Calculated properties

In experiments on NaGe3P3 (Pmc21), the volume is 22.51 Å³/atom (93 K, diffraction). We ran r2SCAN+D4 on NaGe₃P₃ [#26] and found that its volume is 22.3 Å3/atom.
When Heusler Pd₂ZrIn is calculated with revTPSS, the volume is 17.5 Å3/atom.
In experiments on GaBO3 (R-3c), the volume is 8.53 Å³/atom (100 K, diffraction). When calcite-type GaBO₃ is calculated with revPBE+D3, the volume is 8.8 Å3/atom.
When ZnSb (Pbca) is measured, the volume is 24.41 Å³/atom (diffraction). We ran LAK on CdSb-type ZnSb and found that its volume is 26.5 Å3/atom.
When CrP₄ [#15] is calculated with HSEsol, the volume is 15.2 Å3/atom.
Experimentally, NaSi3BO8 (P-1) has a volume of 11.30 Å³/atom (diffraction). When reedmergnerite (NaSi₃BO₈) is calculated with rev-vdW-DF2, the volume is 11.4 Å3/atom.
In the lab, Hf2Cu (I4/mmm) shows a volume of 18.64 Å³/atom (diffraction). When MoSi2-type Hf₂Cu [#139] is calculated with vdW-DF3-opt2, the volume is 18.3 Å3/atom.
When RuIn3 [P42/mnm] is calculated with r2SCAN0, the volume is 22.0 Å3/atom.
We ran r2SCAN0 on B19 MoPt and found that its volume is 14.8 Å3/atom.
As measured, ScIr2 (Fd-3m) has a volume of 16.53 Å³/atom (diffraction). When cubic Laves phase ScIr₂ is calculated with r2SCAN+D4, the volume is 16.5 Å3/atom.
In experiments on Ca2Mg5Si8O22(OH)2 (C2/m), the volume is 11.03 Å³/atom (diffraction). When tremolite (Ca₂Mg₅Si₈O₂₂(OH)₂) is calculated with r²SCAN, the volume is 11.1 Å3/atom.
As measured, GdSi (Pnma) has a volume of 22.12 Å³/atom (diffraction). When GdSi [#62] is calculated with vdW-DF-cx, the volume is 21.8 Å3/atom.
When LuNiC₂ [#38] is calculated with LDA, the volume is 10.9 Å3/atom.
We ran r2SCAN+D3 on Li₃Al₂ [#166] and found that its volume is 15.7 Å3/atom.
Measurements on Be (P63/mmc) find a volume of 8.11 Å³/atom (diffraction). We ran MS2 on Be [#194] and found that its volume is 7.8 Å3/atom.
In the lab, AlI3 (P21/c) shows a volume of 41.17 Å³/atom (diffraction). We ran r2SCAN+D4 on AlI₃ [#14] and found that its volume is 42.5 Å3/atom.
Experimentally, Cu2O(SO4) (C2/m) has a volume of 11.94 Å³/atom (diffraction). When dolerophanite (Cu₂O(SO₄)) is calculated with revPBE, the volume is 13.2 Å3/atom.
We ran PBEsol on Li₂EuGeS₄ [#121] and found that its volume is 19.6 Å3/atom.
In the lab, TbMnO3 (Pnma) shows a volume of 11.43 Å³/atom (diffraction). When TbMnO₃ [#62] is calculated with HSE06, the volume is 11.4 Å3/atom.
Experiment gives BaV2O5(SeO3) (Pnma) a volume of 14.02 Å³/atom (296 K, diffraction). When BaV₂O₅(SeO₃) [#62] is calculated with PBE, the volume is 14.9 Å3/atom.
Measurements on Na2Te (Fm-3m) find a volume of 32.42 Å³/atom (diffraction). We ran revPBE on antifluorite Na₂Te and found that its volume is 34.4 Å3/atom.
We ran BEEF-vdW on CsCuZrS₃ [#63] and found that its volume is 24.8 Å3/atom.
Experiment gives K2S (Fm-3m) a volume of 33.65 Å³/atom (diffraction). We ran HSE06+D3 on antifluorite K₂S and found that its volume is 31.6 Å3/atom.
In the lab, Ni2B (I4/mcm) shows a volume of 8.82 Å³/atom (diffraction). We ran HSE06 on Ni₂B [#140] and found that its volume is 8.5 Å3/atom.
As measured, MnV2O4 (Fd-3m) has a volume of 11.04 Å³/atom (diffraction). We ran optB88-vdW on spinel MnV₂O₄ and found that its volume is 10.8 Å3/atom.
When chalcopyrite CdSiAs₂ is calculated with revPBE+D3, the volume is 23.3 Å3/atom.
Experiment gives Tl2TeBr6 (P4/mnc) a volume of 33.10 Å³/atom (diffraction). When Tl₂TeBr₆ [#128] is calculated with optB88-vdW, the volume is 33.3 Å3/atom.
Experiment gives CuZn (Pm-3m) a volume of 12.77 Å³/atom (diffraction). When beta-brass (CuZn) [Pm-3m] is calculated with vdW-DF-cx, the volume is 12.4 Å3/atom.
In experiments on NaNiO2 (C2/m), the volume is 9.98 Å³/atom (diffraction). When O'3-NaNiO2 [C2/m] is calculated with HSE06+D3, the volume is 9.4 Å3/atom.
Measurements on WOF4 (C2/m) find a volume of 14.86 Å³/atom (diffraction). When WOF₄ [#2] is calculated with vdW-DF3-opt2, the volume is 14.3 Å3/atom.
In the lab, ZnGeP2 (I-42d) shows a volume of 20.05 Å³/atom (diffraction). When chalcopyrite ZnGeP₂ [#122] is calculated with vdW-DF3-opt2, the volume is 20.1 Å3/atom.
Experimentally, LuCo3B2 (P6/mmm) has a volume of 10.77 Å³/atom (diffraction). When LuCo₃B₂ [#191] is calculated with r2SCAN+rVV10, the volume is 10.4 Å3/atom.